Calculated properties

α-cadmium diphosphide, biaxially strained by +1% in the (100) plane; HSE06 hybrid DFT; theoretical smallest direct gap: 2.328 eV; hole mass (harmonic mean over directions): 0.587 m_e; energy relative to the unstrained cell: 1.223 meV/atom; mean in-plane stress, positive in tension: 0.981 GPa; vs observed: unstrained CdP2 (P43212): band gap 2.06 eV (single crystal, 300 K)